crystal & symmetry & system & method & remark & result & observed \\
\hline
B1 uranium arsenide & - & - & DFT (PBEsol) & - & volume 23.0 Å^3/atom & volume = 23.96 Å³/atom (diffraction) \\
K4 O5 W1 & #79 & +2% biaxial strain in the (110) plane, other dimensions held & mBJ & - & calculated energy band gap 5.03 eV & - \\
Mg1 Pd3 & #139 & - & TM & doubtful: it includes the strain energy of another functional's geometry & ΔH_f -0.41 eV per atom & - \\
Al1 Fe1 Si1 & #12 & - & DFT (PBEsol) & - & mean first-shell distance at the Al site 2.501 angstrom & - \\
Au4 Zr1 & #87 & +2% biaxial strain in the (001) plane & HSEsol+SOC & - & average DOS within approximately ±0.2 eV of the Fermi level 0.168 states/eV per atom; E(ε) − E(0) 2.907 meV per atom; half-trace of the in-plane stress tensor (compression negative) 1.263 GPa & - \\
Cu1 F2 O3 W1 & #11 & at 16 GPa & DFT (PBEsol) & - & calculated energy band gap 0.45 eV & - \\
C1 F2 Sc2 & #166 & +1.5% shear strain between [11-20] and [0001] & MGGAC & - & calculated E_g^dir 1.853 eV & - \\
Bi1 In1 Se2 & #15 & - & DFT (r2SCAN) & - & ΔH_f -0.42 eV per atom & - \\
CrB-type niobium monoboride & #63 & +3% biaxial strain in the (010) plane & DFT (r2SCAN) & - & a-axis lattice constant 3.395 angstrom; b-axis length 8.634 angstrom; cell parameter along the c axis 3.261 angstrom; mass per unit volume 7.205 g/cm3; ⟨d_NN⟩ 2.192 angstrom; shortest Nb–X distance (X in the first shell) 2.452 angstrom & NbB (Cmcm): a = 3.298, b = 8.724, c = 3.166 Å (diffraction, on the paper's own axes); unstrained NbB (Cmcm): density = 7.5 g/cm³ \\
Pb5MgSe3Te3 & P3m1 & - & GFN1-xTB (tight binding) & - & volume 27.0 Å^3/atom & - \\
Fe2 La4 Os1 Rh1 Si8 & #8 & - & optPBE-vdW & - & average DOS within approximately ±0.4 eV of the Fermi level 0.551 states/eV per atom & - \\
Be2 Cd3 S1 Te4 & #8 & - & HISS & - & calculated E_g^dir 2.338 eV & - \\
Ba2 N1 Ru1 Zn1 & #123 & - & DFT (LDA) & - & bulk modulus K 71 GPa & - \\
B1 Ga1 Zr2 & #166 & - & DFT (PBEsol) & - & volume 17.2 Å^3/atom & - \\
Ag6 Co3 Cu6 Ru1 & #6 & +1% uniaxial strain along [100] & HISS & - & average DOS within approximately ±0.4 eV of the Fermi level 0.256 states/eV per atom; near-E_F spin polarization -15.85 %; largest atomic spin magnetic moment 2.153 Bohr magnetons & - \\
LiTiPtGa & F-43m & - & MACE-MPA-0 (machine-learned potential) & - & bulk modulus K 149 GPa & - \\
Pd5 V1 & #65 & -2.4% biaxial strain in the (100) plane, other dimensions held & SOGGA & - & magnetic moment per atom 0.00 Bohr magnetons per atom & - \\
Al2 N8 Sc3 Y3 & #160 & - & HISS+SOC & - & calculated E_g^dir 2.424 eV & - \\
Au2 Cd1 Pb1 S3 Te1 & #8 & - & DFT (PBEsol) & doubtful: the cell's symmetry or starting geometry may have kept it from a lower structure & lowest ω_opt(Γ) (< 0 if imaginary) 16.81 cm-1 & - \\
Ag1 In4 Ni1 & #123 & - & DFT (r2SCAN) & - & ΔH_f 0.01 eV per atom & - \\
Al1 Fe1 Sn1 & #107 & - & WC & - & magnetic moment per atom 0.33 Bohr magnetons per atom & - \\
ilmenite nickel titanate & #148 & - & DFT (PBEsol) & - & electron effective mass 2.44 m0 & - \\
Ag2 Ca1 Ge1 S3 Se1 & #4 & - & DFT (r2SCAN) & - & volume 23.9 Å^3/atom & - \\
RhSn & P213 & - & BEEF-vdW & - & volume 17.9 Å^3/atom & volume = 16.92 Å³/atom (diffraction) \\
CsPo & Pbam & - & DFT (PBEsol) & without LO-TO splitting & highest optical phonon frequency at Γ 111 cm-1 & - \\
Be1 Cd3 S4 & #121 & +1% uniaxial strain along [110] & AM05 & - & electron effective mass 0.18 m0 & - \\
C4 Hf1 Ta1 W2 & #12 & +1.6% biaxial strain in the (001) plane, other dimensions held & PET-OMat-S (machine-learned potential) & - & E(ε) − E(0) 13.08 meV per atom; half-trace of the in-plane stress tensor (compression negative) 11.42 GPa & - \\
Hf1 K2 Li2 S4 & #12 & +2.25% shear strain between [010] and [001] & GAM & doubtful & electron effective mass 0.61 m0 & - \\
Heusler MnCo2Si & Fm-3m & +1% biaxial strain in the (111) plane & DFT (LDA) & doubtful: the average over energy may be far from the value at the Fermi level itself, and can even change the other way & average DOS within approximately ±0.2 eV of the Fermi level 0.358 states/eV per atom; average Fermi velocity 4.503 10⁵ m/s; near-E_F spin polarization 63.94 % & - \\
Mn5Te4 & I4/m & - & DFT (r2SCAN) & - & magnetic moment per atom 1.75 Bohr magnetons per atom & - \\
C8H6Cl4 & #2 & - & r2SCAN+D3(BJ) & - & volume 13.2 Å^3/atom & - \\
Ba2 H3 N3 Sr4 & #12 & +1.5% biaxial strain in the (010) plane & PET-MAD-S 1.6 (machine-learned potential) & - & volume 21.3 Å^3/atom & - \\